Calculated properties

Formula & Space group & Case & measured & Method & Remark & Result \\
\hline
C$_{14}$H$_{22}$CuN$_{4}$ & P$\bar{1}$, No. 2 & - & - & r²SCAN+D3(BJ)-ATM & doubtful & hole mass (harmonic mean over directions) 7.710 m_e \\
Mo$_{3}$Se$_{2}$S$_{2}$Te$_{2}$ & Cm, No. 8 & - & - & r²SCAN+SOC & - & hole mass (harmonic mean over directions) 0.986 m_e \\
scandium aluminum chloride (ScAlCl$_{6}$) & - & free-standing 2D crystal, isotropic in-plane strain of +3% & - & DFT-r2SCAN & doubtful & hole mass (harmonic mean over directions) 2.487 m_e \\
h-tungsten(VI) oxide & P6/mmm, No. 191 & ε$_{biax}$ = +2% in the (11$\bar{2}$0) plane, all other strains zero & - & DFT (LDA) & doubtful & hole mass (harmonic mean over directions) 1.771 m_e \\
sodium aluminum hydride (Na$_{2}$AlH$_{5}$) & P4/mmm, No. 123 & biaxial ε$_{∥}$ = +3.6%, (110) plane & - & DFT-PBEsol & - & hole mass (harmonic mean over directions) 0.923 m_e; median energy of the optical transitions 6.519 eV; energy relative to the unstrained cell 4.524 meV/atom; mean in-plane stress, positive in tension 1.703 GPa \\
Sr$_{2}$Ca$_{2}$AsBiO & I4mm, No. 107 & - & - & GLLB-SC & doubtful & hole mass (harmonic mean over directions) 0.355 m_e \\
barium strontium titanium oxide (Ba$_{5}$SrTi$_{4}$O$_{14}$) & Amm2, No. 38 & P = 4.5 GPa & - & PBEsol+U & doubtful & hole mass (harmonic mean over directions) 1.238 m_e \\
tin platinum sulfide (SnPtS$_{4}$) & P3m1, No. 156 & - & - & DFT (LDA) & - & hole mass (harmonic mean over directions) 1.050 m_e \\
Ag2MgC2O6 & R-3 & - & - & DFT-PBEsol & doubtful & hole mass (harmonic mean over directions) 4.455 m_e \\
carbonyl sulfide & R3m, No. 160 & - & - & r²SCAN+rVV10 & - & hole mass (harmonic mean over directions) 3.403 m_e \\
As2S2Se & R-3m & on the lattice of Sc2S2Se & - & SCAN & - & hole mass (harmonic mean over directions) 0.607 m_e \\
MgIn2Te4 & Ama2 & - & - & DFT (LDA) & - & hole mass (harmonic mean over directions) 0.425 m_e \\
Ge$_{2}$Sn$_{3}$ZnO$_{6}$ & P4mm, No. 99 & P = 0.5 GPa & - & r²SCAN+rVV10 & - & hole mass (harmonic mean over directions) 1.259 m_e \\
C2N2S2Se & Pnma & +2.4% biaxial strain in the (001) plane & - & r²SCAN+D3(BJ)-ATM & - & hole mass (harmonic mean over directions) 2.471 m_e; energy relative to the unstrained cell 1.163 meV/atom; mean in-plane stress, positive in tension 0.405 GPa \\
C28H12F4N4O2S2 & P-1 & at 4 GPa & - & r²SCAN+D3(BJ)-ATM & doubtful & hole mass (harmonic mean over directions) 0.899 m_e \\
Ge2ZrSnO6 & P4/mmm & - & - & DFT-PBEsol & doubtful & hole mass (harmonic mean over directions) 1.628 m_e \\
C$_{40}$H$_{42}$ & P$\bar{1}$, No. 2 & - & - & mBEEF & - & hole mass (harmonic mean over directions) 4.156 m_e \\
potassium lanthanum iodide (KLaI$_{4}$) & P4/mmm, No. 123 & - & - & LDA+SOC & - & hole mass (harmonic mean over directions) 0.592 m_e; shear modulus (Hill average) 9.50 GPa; Young's modulus (Hill average) 25.18 GPa; elastic constant C11 44.12 GPa; elastic constant C12 30.74 GPa \\
ruthenium tetroxide & C2/c, No. 15 & P = 2 GPa & - & r²SCAN+D3(BJ) & doubtful & hole mass (harmonic mean over directions) 1.969 m_e \\
lead tin titanium oxide (Pb$_{2}$SnTiO$_{6}$) & Fm$\bar{3}$m, No. 225 & biaxial ε$_{∥}$ = +2.25%, (001) plane & - & DFT-r2SCAN & - & hole mass (harmonic mean over directions) 0.514 m_e; energy relative to the unstrained cell 12.00 meV/atom; mean in-plane stress, positive in tension 6.655 GPa \\
Cu2O & Pn-3m & +6.75% shear strain between [110] and [001] & unstrained Cu2O (cuprite, Pn-3m): hole mass = 0.58 m_e & DFT-PBEsol & - & hole mass (harmonic mean over directions) 0.321 m_e; energy relative to the unstrained cell 0.800 meV/atom; shear stress 0.347 GPa \\
iridium gold sulfide (IrAuS$_{4}$) & P2/m, No. 10 & biaxial ε$_{∥}$ = +1.5%, (001) plane & - & DFT-r2SCAN & doubtful & hole mass (harmonic mean over directions) 0.704 m_e \\
MgCu2SiS4 & Pmn21 & -0.5% biaxial strain in the (001) plane & - & DFT-r2SCAN & - & hole mass (harmonic mean over directions) 0.917 m_e \\
C14H24Ge2 & C2/m & - & - & rVV10 & doubtful & hole mass (harmonic mean over directions) 2.572 m_e \\
Bi$_{2}$SbGaS$_{6}$ & R3m, No. 160 & P = 1.5 GPa & - & rVV10 & - & hole mass (harmonic mean over directions) 0.535 m_e \\
hexagonal lanthana & P$\bar{3}$m1, No. 164 & uniaxial [11$\bar{2}$0] strain of +2%, laterally clamped & - & WC & doubtful & hole mass (harmonic mean over directions) 1.859 m_e \\
zinc chromium oxide (Zn$_{3}$CrO$_{6}$) & R3, No. 146 & - & - & OFR2 & - & hole mass (harmonic mean over directions) 0.801 m_e; median energy of the optical transitions 2.310 eV \\
BAsH$_{5}$Br & Cmc2$_{1}$, No. 36 & - & - & r²SCAN+D3(BJ) & doubtful & hole mass (harmonic mean over directions) 3.172 m_e \\
C14H12O8S4 & P-1 & -1% uniaxial strain along [001] & - & r²SCAN+D4 & - & hole mass (harmonic mean over directions) 2.221 m_e \\
In2O3 & Cmc21 & +1.5% biaxial strain in the (001) plane & - & DFT-PBEsol & doubtful & hole mass (harmonic mean over directions) 2.587 m_e \\
Zr$_{4}$Rh$_{4}$SbAs$_{3}$ & P$\bar{4}$3m, No. 215 & under uniaxial strain of -2.25% in the [001] direction & - & GLLB-SC & - & hole mass (harmonic mean over directions) 0.340 m_e \\
Sn2H7N3O2 & P-1 & - & - & r²SCAN+D3(BJ) & doubtful & hole mass (harmonic mean over directions) 1.578 m_e \\